DFT results

Calculations on Co2GeSi [P21] with DFT (PBE) yield a formation energy per atom of -0.37 eV/atom.

With WC, we obtain for Hg2SSe [P3m1] a formation energy per atom of -0.26 eV/atom.

With DFT (PBEsol), we obtain for Mg2CdZn3Te6 [P3m1] a formation energy per atom of -0.51 eV/atom.

Calculations on MnFePdNi [P3m1] with DFT (PBEsol) yield a formation energy per atom of 0.07 eV/atom.

With DFT (PBE), we obtain for TaWCo6 [P-6m2] a formation energy per atom of -0.16 eV/atom.

Calculations on SnZn2Se2Te [P3m1] with DFT-LDA (remark: doubtful: it relaxed to a cell whose proportions differ from the given one's by over 8%) yield a formation energy per atom of -0.31 eV/atom.

Calculations on Ta2CN [Cm] with DFT (PBE) (remark: doubtful: it includes the strain energy of another functional's geometry) yield a formation energy per atom of -0.83 eV/atom.

With PET-MAD-S 1.6 (machine-learned potential), we obtain for Pt3Al [Pm-3m] a formation energy per atom of -0.73 eV/atom. Experiment gives Pt3Al (P4/mbm) a formation enthalpy of -280 kJ/mol (quoted from the de Boer 1988 and Pretorius 1991 compilations).